Calculated properties

Q: What does DFT (r2SCAN) give for Ti5Ga2C3 [R-3m]?
A: The transport spin polarization (negative if minority spins dominate) is 0.00 %, the ħω_p (minimum over directions) is 1.33 eV, the largest plasma energy ħω_p along any direction is 4.20 eV, the resistivity–mean free path product is 18.9 10⁻¹⁶ Ω m², the ρ_0λ along the optimal transport axis is 13.5 10⁻¹⁶ Ω m² and the product of bulk resistivity and mean free path along the least favourable axis is 101.9 10⁻¹⁶ Ω m².

Q: What does DFT (r2SCAN) give for Fe2Ge3 [R-3c]?
A: The maximum local moment m_max is 1.85 Bohr magnetons, the saturation magnetic polarisation J_s is 0.00 T, the Fermi-level spin polarization magnitude is 0.00 % and the energy of the lowest non-ferromagnetic order relative to the ferromagnetic state is -92 meV per magnetic atom.

As measured, Bi4S3 (R-3m) has a volume of 27.83 Å³/atom (diffraction).
Q: What does rev-vdW-DF2 give for ikunolite (Bi4S3)?
A: The mean atomic volume is 28.4 Å3/atom.

Task: estimate the HSE06, on the structure from r2SCAN+rVV10 result for monoclinic CdNaS3Sb [C2/c].
Answer: high-frequency dielectric constant (HSE06) 6.64